Simulation summary

compound, space group, experiment, functional, result
MgTe, F-43m, MgTe (P63mc): volume 33.00 Å³/atom (diffraction), SevenNet-0 (machine-learned potential), volume 34.5 Å³/atom
Cu2CdSnTe2S2, Fmm2, -, AM05, computed band-gap energy 0.00 eV